Simulation summary

formula  space group  case  method  remark  net moment [μB/atom]  experiment
cubic PdMn  Pm-3m, cubic  using the HgMn cell parameters  PBE  -  0.00  -
tetragonal Mn$_2$PtZn  P4/mmm, tetragonal  -  WC  -  0.00  -
cubic PdFe  Pm-3m, cubic  -  LDA  not the ground state  1.65  Fe0.5Pd0.5 (alloy, Fm-3m): saturation moment per atom = 1.604 μB
tetragonal AgNi  P4/mmm, tetragonal  +1.2% axial strain in the [001] direction  r²SCAN  -  0.20  -
murashkoite (iron monophosphide)  -  biaxially strained by +2% in the (010) plane  vdW-DF-C09  -  0.00  -
Mg7V  I4/mmm  -1.2% biaxial strain in the (110) plane  LAK  -  0.00  -
MgCuAl4O8  F-43m  -1% uniaxial strain along [001]  PBEsol  -  0.07  -
trigonal Na$_2$CoNiO$_4$  P-3m1, trigonal  biaxially strained by +1.6% in the (0001) plane  PBEsol  -  0.13  -
monoclinic Ag$_2$FeSiO$_4$  Pc, monoclinic  -  r²SCAN  -  0.52  -
trigonal CoAgCuPd  P3m1, trigonal  under biaxial strain of +2.4% in the (0001) plane, other dimensions fixed  PBE  -  0.51  -
orthorhombic GdNiSn  Pnma, orthorhombic  -  PBE+U  -  0.00  -
tetragonal Pb$_2$TiMnO$_6$  P4/mmm, tetragonal  -  r2SCAN+rVV10  -  0.30  -